Calculated properties

When RhMn (Pm-3m) is measured, the volume is 14.20 Å³/atom (diffraction). SCAN predicts that CsCl-type RhMn has a volume per atom of 13.8 Å^3/atom.
Measurements on NiO (Fm-3m) at ambient pressure find a volume of 9.11 Å³/atom (diffraction). MACE-MPA-0 (machine-learned potential) predicts that NiO (Fm-3m) (at 10 GPa) has a volume per atom of 9.1 Å^3/atom.